| Compound | Method | Volume [Å³/atom] | experimental value |
|---|---|---|---|
| orthorhombic perovskite magnesium metatitanate | HSE06 hybrid DFT | 9.8 | MgTiO3 (R-3): volume = 10.25 Å³/atom (diffraction) |